formula & space group & case & method & remark & result & expt. \\
\hline
rhombohedral Be3CdS2Te2 & R3m, No. 160 & on the lattice of Be3ZnS2Te2 & PBE & - & elastic stiffness constant C33 158.0 GPa; elastic stiffness constant C44 27.05 GPa & - \\
tetragonal Ga2NAs & P-4m2, No. 115 & - & PET-OMAD-S (machine-learned potential) & - & atomic volume 16.4 Å³ per atom & - \\
SrTiO3 & P4/mbm & - & rSCAN & - & atomic volume 12.0 Å³ per atom & SrTiO3 (Pm-3m): volume 11.91 Å³/atom (diffraction) \\
Zn8S5Se3 & P3m1 & - & HSE06@PBE & - & theoretical bandgap energy 2.63 eV & - \\
trigonal PdPtTe2 & P-3m1, No. 164 & - & revPBE & - & E_f -0.28 eV atom⁻¹ & - \\
hexagonal ordered MnSn0.5Si0.5 & P-6m2, No. 187 & - & revTPSS & doubtful: it includes the strain energy of another functional's geometry & E_f -0.12 eV atom⁻¹ & - \\
tetragonal CO2 & I-4m2, No. 119 & - & LDA & - & E_f -1.31 eV atom⁻¹ & - \\
SiS2 & P6222 & - & LDA & doubtful & effective mass of electrons 0.31 m_0 & - \\
Bi2O3 & P-3m1 & at 1.5 GPa & PBE0@PBE & - & theoretical bandgap energy 2.70 eV & Bi2O3 (phase not stated) at ambient pressure: band gap 2.8 eV (300 K, direct) \\
orthorhombic AlOI & Pmmn, No. 59 & - & PBE+D3(BJ) & - & calculated density 4.937 g/cc; ⟨d_NN⟩ 2.156 Å; a 3.503 Å; unit cell dimension b 3.648 Å; cell parameter along the c axis 8.943 Å; average of the 2 shortest interatomic distances from the I site 2.689 Å & - \\
orthorhombic In2GaSe3 & Immm, No. 71 & - & PET-MAD-S 1.6 (machine-learned potential) & without LO-TO splitting & highest Γ-point phonon frequency 143 cm^-1 & - \\
tetragonal InNaO & P4/mmm, No. 123 & - & PBEsol & - & atomic volume 16.6 Å³ per atom & - \\